6H-CdI2 (P3m1), 2D sheet, 2 layers by HSE06 -> theoretical smallest direct gap 3.507 eV; vs observed: CdI2 (P63mc): smallest direct gap = 3.8 eV (at an unstated temperature, by optical reflectivity, on a single crystal)
monoclinic HfZrO4 (P2_1/m), (010) face, 5.4 Å film by PBEsol (remark: doubtful: the cell's symmetry or starting geometry may have kept it from a lower structure) -> theoretical smallest direct gap 2.907 eV
PbSn3O4 (Amm2), sheet, 2 layers by LDA -> theoretical smallest direct gap 1.814 eV
trigonal WSTe (P-3m1), 2D sheet, 3 layers by rev-vdW-DF2 -> theoretical smallest direct gap 1.503 eV
2H-WS2 (P63/mmc), sheet, 1 layer by HSE06@PBE -> theoretical smallest direct gap 2.421 eV; vs observed: WS2 (P63/mmc): smallest direct gap = 1.97 eV (roughly, as the A exciton's energy, at an unstated temperature, by spectroscopic ellipsometry, on exfoliated multilayer flakes)
tetragonal AgTcO4 (I4_1/a), (001) face, 11.1 Å film by rSCAN -> theoretical smallest direct gap 1.379 eV
alpha-SnSe, 2D sheet, 4 layers by HSE06@PBE -> theoretical smallest direct gap 1.309 eV; vs observed: bulk SnSe (orthorhombic layered Pmcn, Pnma): smallest direct gap = 1.05 eV (300 K, polarised white-light reflection/transmission)
RbPbI3 (Pnma), (010) surface, 4.7 Å film by PBEsol -> theoretical smallest direct gap 3.081 eV
alpha-GeTe (R3m), (11-20) surface, 4.2 Å film by LDA -> theoretical smallest direct gap 0.710 eV
In2GaPAs2 (P3m1), (11-20) surface, 8.4 Å film by PBE -> theoretical smallest direct gap 1.013 eV
tetragonal HfSnO4 (I4_1/amd) by PBE0@PBE -> theoretical smallest direct gap 4.838 eV
orthorhombic SnSi2Ge3 (Imm2), (010) face, 18.2 Å film, hydrogen-capped by AM05 -> theoretical smallest direct gap 0.587 eV
orthorhombic TiO2 (Pnma), (010) face, 3.7 Å film by HSE06 -> theoretical smallest direct gap 5.111 eV; vs observed: bulk TiO2 (anatase, I41/amd): smallest direct gap = 3.5 eV
orthorhombic GaAl2As3 (Imm2), (100) face, 4.0 Å film by HSE06 -> theoretical smallest direct gap 2.712 eV
monoclinic WMoTe4 (C2/m) by r2SCAN -> theoretical smallest direct gap 1.058 eV
orthorhombic BN (Fmm2), 2D sheet, 3 layers by PBE -> theoretical smallest direct gap 4.179 eV; vs observed: BN (hexagonal (layered), P63/mmc): smallest direct gap = 6.42 eV (film, 300 K, photocurrent excitation spectroscopy)
rhombohedral Ga2SeS (R3m) by LDA -> theoretical smallest direct gap 0.898 eV
zinc-blende GaAs (F-43m), (110) surface, 8.1 Å film by PBE0@PBE -> theoretical smallest direct gap 2.392 eV; vs observed: bulk GaAs (zincblende, F-43m): band gap = 1.43 eV
CaC2-II, (010) face, 8.2 Å film by HSE06@PBE -> theoretical smallest direct gap 3.397 eV
wurtzite ZnS (P6_3mc), (10-10) face, 6.6 Å film by PBE0@PBE -> theoretical smallest direct gap 4.335 eV; vs observed: bulk ZnS (2H, P63mc): band gap = 3.91 eV (2 K, gap at Gamma)
trigonal GeSi3 (P3m1), (11-20) face, 3.9 Å film, hydrogen-capped by PBEsol -> theoretical smallest direct gap 3.082 eV
A-type Y2O3 (P-3m1), (11-20) surface, 3.7 Å film by PBEsol -> theoretical smallest direct gap 3.122 eV; vs observed: bulk Y2O3 (Ia-3): optical gap = 5.61 eV (polycrystal, Tauc analysis of the UV absorption edge)
CuPt-ordered Ga2PAs, (11-20) face, 4.0 Å film by PBE -> theoretical smallest direct gap 1.896 eV; vs observed: GaP0.5As0.5 (alloy, F-43m): smallest direct gap = 2.04 eV (polycrystal, 1e+17 carriers per cm³, 300 K, electroreflectance)
SiS2, (110) film, about 10 Å thick, with Se for the outermost S by HSE06@PBE -> theoretical smallest direct gap 3.202 eV
Al5P3As2 (Imm2), (010) surface, 9.8 Å film by r2SCAN -> theoretical smallest direct gap 1.562 eV
O1-NiO2 by PBE+D3(BJ) -> theoretical smallest direct gap 1.016 eV
monoclinic SnSSe (Cm) by HSE06@PBE -> theoretical smallest direct gap 1.459 eV
trigonal Ge3Sn (P-3m1), (10-10) face, 14.4 Å film, hydrogen-capped by HSE06 -> theoretical smallest direct gap 0.794 eV
hexagonal-diamond Ge (P63/mmc), (0001) surface, 6.6 Å film, hydrogen-capped by HSE03 -> theoretical smallest direct gap 1.099 eV
antifluorite Li2Se, (110) face, 4.3 Å film by PBE -> theoretical smallest direct gap 3.192 eV
rhombohedral Ga2Al3AsSb4 (R3m) by PBEsol -> theoretical smallest direct gap 0.244 eV
monoclinic PtPdSe4 (P2_1/c), (001) face, 11.8 Å film by HSE06@PBE -> theoretical smallest direct gap 1.033 eV